First-principles data

HSE06 run on ReB in Pnma finished: volume per atom = 10.1 A^3/atom
optPBE-vdW run on InGe₂SbSe₅ in P3m1 finished: volume per atom = 26.7 A^3/atom
HISS run on HfNbSnC in P-3m1 finished: volume per atom = 16.3 A^3/atom
r2SCAN run on wurtzite InAs in P63mc finished: volume per atom = 28.5 A^3/atom; vs experimental value: InAs (F-43m): volume 27.79 Å³/atom (diffraction)